At the PBE+D3(BJ) level, Ga$_4$S$_2$SeTe (P3m1) shows a V/N of 24.3 Å³/atom.
At the MACE-MPA-0 (machine-learned potential) level, AlAuS$_2$ (P$\bar{3}$m1) shows a V/N of 17.6 Å³/atom.
At the PET-MAD-S 1.6+D3(BJ) (machine-learned potential) level, PZT 50/50 (Pb$_2$ZrTiO$_6$) (P4mm) shows a V/N of 13.5 Å³/atom.
According to TPSS, Pd5Si6 (C2/c) (at 6 GPa) has a V/N of 14.0 Å³/atom.
According to PBEsol, Co$_9$MoTaTi (P4mm) has a V/N of 11.2 Å³/atom.
According to PBEsol, Ge$_3$Mo$_2$Si$_5$W$_2$ (Pm) has a V/N of 13.9 Å³/atom.
According to PBEsol, GaTi (P4/nmm) has a V/N of 15.9 Å³/atom.
According to PBEsol, CoRh (P$\bar{6}$m2) has a V/N of 12.3 Å³/atom.
According to MACE-MPA-0 (machine-learned potential), MoNbSi$_6$Ti (P2) (+2.25% equibiaxial strain in (001)) has a V/N of 14.5 Å³/atom.
According to PBEsol, Pb$_6$SSe$_3$Te$_2$ (Pm) has a V/N of 29.5 Å³/atom.
When unstrained TaSe2 (P63/mmc) is measured, the volume is 21.67 Å³/atom (diffraction). At the rev-vdW-DF2 level, 1T-tantalum diselenide (+2% equibiaxial strain in (0001)) shows a V/N of 22.4 Å³/atom.
At the PET-MAD-S 1.6 (machine-learned potential) level, In4AlAs5 (R3m) shows a V/N of 27.3 Å³/atom.
At the CHGNet 0.3.0 (machine-learned potential) level, CdHgTe$_2$ (P$\bar{4}$m2) shows a V/N of 36.7 Å³/atom.
According to GFN1-xTB (tight binding), MoS$_2$Se$_2$W (P3m1) (uniaxial strain ∥ [11$\bar{2}$0]: +1%) has a V/N of 18.4 Å³/atom.
At the optB88-vdW level, AlAsInP (R3m) (+3% equibiaxial strain in (0001)) shows a V/N of 26.2 Å³/atom.
At the PBE level, C$_4$Nb$_3$Ta (Cmmm) (-1% equibiaxial strain in (001)) shows a V/N of 11.1 Å³/atom.
According to PBEsol, Sr2HgH6 (I4/mmm) has a V/N of 12.5 Å³/atom.
At the SevenNet-0 (machine-learned potential) level, GePt$_3$Si$_2$Ti$_3$ (P$\bar{6}$) shows a V/N of 15.5 Å³/atom.
According to PBEsol, Al$_5$AuCo$_2$MnPt (Pm) has a V/N of 13.0 Å³/atom.
At the PBEsol+U level, chromium trifluoride (CrF$_3$) (R$\bar{3}$c) (FM ordering) shows a V/N of 11.3 Å³/atom.
According to PBE, Al2NP (P3m1) has a V/N of 15.3 Å³/atom.
According to PET-OMat-S (machine-learned potential), Ga$_4$InSb$_5$ (R3m) has a V/N of 31.3 Å³/atom.
In the lab, unstrained Cu2CoSnSe4 (I-42m) shows a volume of 22.72 Å³/atom (diffraction). At the PBE level, copper cobalt tin selenide (Cu$_2$CoSnSe$_4$) (C2) (+2% equibiaxial strain in (001)) shows a V/N of 23.7 Å³/atom.
According to Stillinger-Weber (force field), Hg4S2SeTe (P3m1) (P3m1 order with 20% unlike pairs) has a V/N of 27.7 Å³/atom.